First-principles data

Crystal  Space group  System  Functional  Remark  Result  measured
Sr₂TiN₂Br₂  I4/mmm, #139  -  DFT-PBEsol  -  formation enthalpy -1.66 eV/atom  -
SnTeO₅  Pnma, #62  -  MACE-MPA-0 (machine-learned potential)  -  average volume per atom 19.0 Å3/atom  -
Co₅Ge₂Si₃  C2/m, #12  under biaxial strain of +1.5% in the (001) plane, other dimensions fixed  DFT-PBEsol  -  net spin moment 0.19 μ_B/atom  -
AlSb (aluminum antimonide)  -  at 1.5 GPa  revTPSS  without LO-TO splitting  highest-frequency Γ mode without LO–TO splitting 320 cm-1  AlSb (F-43m) at ambient pressure: highest zone-centre phonon = 319 cm⁻¹ (infrared reststrahlen reflectivity)
Re₂Mo₂S₇Se  P3m1, #156  -  PET-OMat-S (machine-learned potential)  doubtful: it includes the strain energy of another functional's geometry  formation enthalpy -0.54 eV/atom  -
monoclinic indium monoselenide  -  -  DFT-PBE  -  calculated band gap Eg 0.54 eV  InSe (R3m): band gap = 1.22 eV (modulated reflectance at room temperature)
SnScSbSe4  -  sheet  WC  doubtful  valence band maximum below the vacuum level 5.01 eV  -
ε-triiron nitride  -  -  RPBE  -  density of states within about 0.2 eV of the Fermi energy 0.756 states/eV per atom; spin polarization near EF -50.52 %; maximum local spin moment 2.127 μB  ordered moment = 2.2 μB (powder, for Fe, 4.2 K, time-of-flight neutron diffraction)
orthorhombic germanium selenide  -  -  DFT-HSE06  -  calculated band gap Eg 1.43 eV  band gap = 1.2 eV (optical)
Ho₅CoPb₃ intermetallic  P6₃/mcm, #193  -  DFT-PBE  -  a 9.161 angstrom; c lattice constant 6.623 angstrom  -
fluorite-type tin dioxide  Fm3̄m, #225  -  DFT-r2SCAN  doubtful  average nearest-neighbor distance 2.194 angstrom; a 5.067 angstrom; mean distance d_avg of the 8 nearest atoms from the Sn site 2.194 angstrom  -
Al5P3As2  I-4m2  -2.25% biaxial strain in the (110) plane  DFT-PBEsol  -  strain energy per atom 8.376 meV/atom; mean in-plane stress (negative in compression) -2.859 GPa  -
scandium ruthenium nickel oxide (ScRuNi₂O₆)  R3, #146  in the unit cell of ScRuFe₂O₆  DFT-PBEsol  -  net spin moment 0.27 μ_B/atom  -
Ta4Si3Ge  Cmmm  -  DFT (LDA)  -  formation enthalpy -0.24 eV/atom  -
B2 CoAl  Pm-3m  at 2.5 GPa  PET-MAD-S 1.6 (machine-learned potential)  -  average volume per atom 11.1 Å3/atom  -
WMoGe₂Si₂  Amm2, #38  -  DFT-PBEsol  -  density of states within about 0.4 eV of the Fermi energy 0.197 states/eV per atom  -
cesium sodium selenide (CsNa₃Se₆)  Cm, #8  -  DFT-PBEsol  -  calculated band gap Eg 0.75 eV  -
InCu7O4  R-3m  at 8 GPa  DFT-PBE  -  calculated band gap Eg 0.00 eV  -
strontium titanium vanadium oxide (Sr₂TiVO₆)  P4/mmm, #123  strained +1.5% in shear between [100] and [001]  DFT-PBEsol  -  calculated band gap Eg 0.00 eV  -
platinum palladium nickel silicide (Pt₂PdNiSi₄)  Pm, #6  -  DFT (LDA)  -  a 5.418 angstrom; b 3.501 angstrom; c lattice constant 5.853 angstrom; ρ 9.986 g/cm³; average nearest-neighbor distance 2.358 angstrom; β angle of the conventional unit cell 90.22 degrees  -
iridium manganese nitride (IrMn₃N)  Pm3̄m, #221  -  DFT-PBE  doubtful  density of states within about 0.2 eV of the Fermi energy 1.330 states/eV per atom  -
anatase (titanium dioxide)  -  under biaxial strain of +1.6% in the (100) plane, other dimensions fixed  DFT-PBE  -  calculated band gap Eg 2.09 eV  unstrained TiO2 (anatase, I41/amd): band gap = 3.2 eV
LiAg₂Cd intermetallic  Fm3̄m, #225  -  PET-MAD-S 1.6 (machine-learned potential)  without LO-TO splitting  highest-frequency Γ mode without LO–TO splitting 295 cm-1  -
Hf2TiO6  Immm  at 4 GPa  DFT-PBEsol  -  a 3.509 angstrom; b 4.938 angstrom; c lattice constant 10.42 angstrom; ρ 9.215 g/cm³; average nearest-neighbor distance 2.102 angstrom; minimum distance from Ti to its nearest neighbors 2.080 angstrom  -